Formula & Symmetry & Case & Functional & Remark & Result & experiment \\
\hline
GaAl2N3 & P2 & O_N defect (next to 2 Al and 2 Ga), 1-in-12 replacement & DFT-PBEsol & doubtful: it relaxed to a cell whose proportions differ from the given one's by over 8% & theoretical widest gap near the Fermi level 2.708 eV; theoretical gap between filled and empty levels 0.000 eV & GaAl2N3 (alloy, P63mc): band gap = 4.87 eV (film, optical transmittance and reflectance) \\
ordered Si0.25Ge0.75O2 & Immm & B_Ge defect (site 1 of 2), 11.1% B doping & DFT-HSE06 & - & theoretical widest gap near the Fermi level 3.705 eV; theoretical gap between filled and empty levels 0.320 eV; net spin moment of the cell 0.997 μB; largest spin moment on one atom 0.349 μB & - \\